DFT results

Within GGA-PBEsol, K2GeF6 in P-3m1 is found to have a lowest zone-center optical phonon frequency (negative if imaginary) of 75.13 cm^-1, an average high-frequency dielectric constant of 2.103, a zero-frequency electronic refractive index (directional average) of 1.450 and a birefringence Δn (ne − no) of -0.014. Experimentally, it has a refractive index of 1.383 (single crystal, at 589 nm, in the basal plane).

Within rev-vdW-DF2, MoHfS2Te2 in P3m1 (biaxial ε∥ = +1.6%, (0001) plane) is found to have a theoretical bandgap of 0.00 eV.

Within DFT-LDA, Mg2ZnO3 in P3m1 is found to have a theoretical smallest valence-to-conduction band gap at the same k-point of 1.823 eV.

2H-SiGe was studied in DFT-LDA, where its bulk modulus K equals 86 GPa.

Al6PAs4Sb in R3 was studied in PET-OMAD-S (machine-learned potential), where its average volume per atom equals 23.4 Å³ per atom.

Within DFT-LDA, RuCoAl2 in P21 is found to have an average volume per atom of 12.5 Å³ per atom.

Ta2NbRu3 in P4/mmm was studied in GGA-PBEsol, where its electronic density of states near the Fermi level (within about 0.2 eV) equals 0.785 states/eV per atom, its direction-averaged ωp equals 4.654 eV, its Drude ħω_p (ab-plane component) equals 4.879 eV, its free-carrier plasma energy in the c direction equals 4.167 eV, its product of resistivity and electron mean free path, averaged over directions equals 10.70 10⁻¹⁶ Ω m² and its (ρλ)_ab equals 10.44 10⁻¹⁶ Ω m².

Within GGA-PBE, Al4Se3S in P3m1 is found to have a theoretical smallest valence-to-conduction band gap at the same k-point of 2.191 eV.

Within r²SCAN, NbTaAg2O6 in R3 (biaxial ε∥ = +2.4%, (11-20) plane) is found to have an average volume per atom of 12.5 Å³ per atom.

PbV3 in P6_3/mmc (biaxial ε∥ = -0.5%, (0001) plane) was studied in r²SCAN, where its average volume per atom equals 16.0 Å³ per atom. Experimentally, unstrained PbV3 (Pm-3n) has a volume of 15.04 Å³/atom (diffraction).

Within r²SCAN+rVV10, Ga2In3P2As3 in R3m (biaxial ε∥ = +0.5%, (0001) plane) is found to have an average volume per atom of 25.0 Å³ per atom.

Within PBE+D3(BJ), gamma-In2S3 in P-3m1 (+2% biaxial strain in the (0001) plane) is found to have a lowest zone-center optical phonon frequency (negative if imaginary) of -104.0 cm^-1.

gray selenium (Se) (uniaxial strain ∥ [11-20]: -2.25%, transverse dimensions constant) was studied in PBE+D3(BJ), where its lowest zone-center optical phonon frequency (negative if imaginary) equals 129.8 cm^-1.

Sn5S2Se2Te in Imm2 (-1.5% biaxial strain in the (010) plane) was studied in PET-OMat-S (machine-learned potential), where its average volume per atom equals 27.2 Å³ per atom.

Within r²SCAN, AlGaN2 in P3m1 (biaxial ε∥ = +1.5%, (11-20) plane) is found to have an effective mass of electrons of 0.24 m_0.

Within GGA-PBEsol, PdMg2 in P6_222 (in the Mg2Cu lattice) is found to have a mean NN distance of 2.671 angstrom and a mean distance between the palladium site and the 10 closest atoms of 2.684 angstrom.